{"compound": "CoCu₃", "space_group": "Pm3̄m", "method": "GGA-PBEsol", "atomic volume [Å^3/atom]": 11.1}
{"compound": "Lu₃ScS₄", "space_group": "Pm3̄m", "method": "GGA-PBE", "atomic volume [Å^3/atom]": 19.1}
{"compound": "iron monoboride", "space_group": "Cmcm", "method": "GGA-PBEsol", "atomic volume [Å^3/atom]": 7.7, "experiment": "FeB (Pnma): volume = 8.23 Å³/atom (300 K, diffraction)"}
{"compound": "Ni3Sn4", "space_group": "C2/m", "method": "DFT-LDA", "atomic volume [Å^3/atom]": 17.0, "experiment": "volume = 17.86 Å³/atom (diffraction)"}
{"compound": "AgPb", "space_group": "Pm3̄m", "method": "SevenNet-l3i5 (machine-learned potential)", "atomic volume [Å^3/atom]": 25.0}
{"compound": "Si₄Ge₃C", "space_group": "P4̄3m", "method": "PW91", "atomic volume [Å^3/atom]": 18.6}
{"compound": "CdSnCl₄", "space_group": "C2/m", "method": "rev-vdW-DF2", "atomic volume [Å^3/atom]": 27.1}
{"compound": "Rb₄HCl₃", "space_group": "P4/mmm", "method": "GGA-PBEsol", "atomic volume [Å^3/atom]": 33.6}
{"compound": "ordered FeTe₁.₇₅S₀.₂₅", "space_group": "R3", "method": "PET-OMat-S (machine-learned potential)", "atomic volume [Å^3/atom]": 19.8}
{"compound": "ordered Sb₂Se₀.₇₅S₂.₂₅", "space_group": "Pm", "method": "PBE+D3(BJ)", "atomic volume [Å^3/atom]": 24.1}
{"compound": "MgBe₂As₂", "space_group": "P3̄m1", "method": "GGA-PBEsol", "atomic volume [Å^3/atom]": 15.7}
{"compound": "B₆AsN₅", "space_group": "P31m", "method": "GFN1-xTB (tight binding)", "atomic volume [Å^3/atom]": 7.1}
{"compound": "CdSnSbBi", "space_group": "R3m", "method": "GGA-PBEsol", "atomic volume [Å^3/atom]": 35.6}
{"compound": "ordered Hf₀.₅Zr₀.₅H₂", "space_group": "C2/m", "method": "GGA-PBE", "atomic volume [Å^3/atom]": 8.9}
{"compound": "ordered CdS₀.₅Se₀.₅", "space_group": "R3m", "method": "GGA-PBEsol", "atomic volume [Å^3/atom]": 26.5}
{"compound": "zirconium silicate", "space_group": "I4̄m2", "method": "GGA-PBE", "atomic volume [Å^3/atom]": 11.7, "experiment": "ZrSiO4 (I41/amd): volume = 10.86 Å³/atom (diffraction)"}
{"compound": "YNbV₅Sn₆", "space_group": "Cmm2", "method": "GGA-PBEsol", "atomic volume [Å^3/atom]": 18.7}
{"compound": "BaAlSiH", "space_group": "P3m1", "method": "MACE-MPA-0 (machine-learned potential)", "atomic volume [Å^3/atom]": 20.9}
{"compound": "K₃TaNb₂O₉", "space_group": "Amm2", "method": "GGA-PBE", "atomic volume [Å^3/atom]": 13.3}
{"compound": "bcc indium", "method": "PET-OMat-S (machine-learned potential)", "atomic volume [Å^3/atom]": 27.7, "experiment": "In (I4/mmm): volume = 26.14 Å³/atom (diffraction)"}
{"compound": "CrB-type calcium monosilicide", "method": "MACE-MPA-0 (machine-learned potential)", "atomic volume [Å^3/atom]": 23.6, "experiment": "volume = 24.22 Å³/atom (diffraction)"}
{"compound": "SnSi2Ge3", "space_group": "I-4m2", "method": "PET-OMat-S (machine-learned potential)", "atomic volume [Å^3/atom]": 24.4}
{"compound": "Co3Sn2S2", "space_group": "R-3m", "method": "SevenNet-l3i5 (machine-learned potential)", "atomic volume [Å^3/atom]": 15.8, "experiment": "volume = 15.54 Å³/atom (diffraction)"}
{"compound": "GaAlO₃", "space_group": "R3c", "method": "GGA-PBEsol", "atomic volume [Å^3/atom]": 9.1}
{"compound": "epsilon-Ag₃Sn", "space_group": "Pmmn", "method": "MACE-MPA-0 (machine-learned potential)", "atomic volume [Å^3/atom]": 19.5, "experiment": "volume = 18.49 Å³/atom (diffraction)"}
{"compound": "WMoGe₂Si₂", "space_group": "C2/m", "method": "GGA-PBE", "atomic volume [Å^3/atom]": 14.5}
{"compound": "Al5Ga3PAs7", "space_group": "Cm", "method": "revPBE", "atomic volume [Å^3/atom]": 23.8}
{"compound": "LaNi₂Ge₂", "space_group": "I4/mmm", "method": "GGA-PBEsol", "atomic volume [Å^3/atom]": 16.9}
{"compound": "BaSrLaRuO₆", "space_group": "R3", "method": "optB88-vdW", "atomic volume [Å^3/atom]": 15.5}
{"compound": "CsRbKCrF₆", "space_group": "F4̄3m", "method": "MACE-MPA-0 (machine-learned potential)", "atomic volume [Å^3/atom]": 19.2}
{"compound": "HfZr3S8", "space_group": "C222", "method": "r²SCAN", "atomic volume [Å^3/atom]": 23.9}
{"compound": "MnP-type palladium monosilicide", "method": "MACE-MPA-0 (machine-learned potential)", "atomic volume [Å^3/atom]": 14.7, "experiment": "volume = 14.65 Å³/atom (diffraction)"}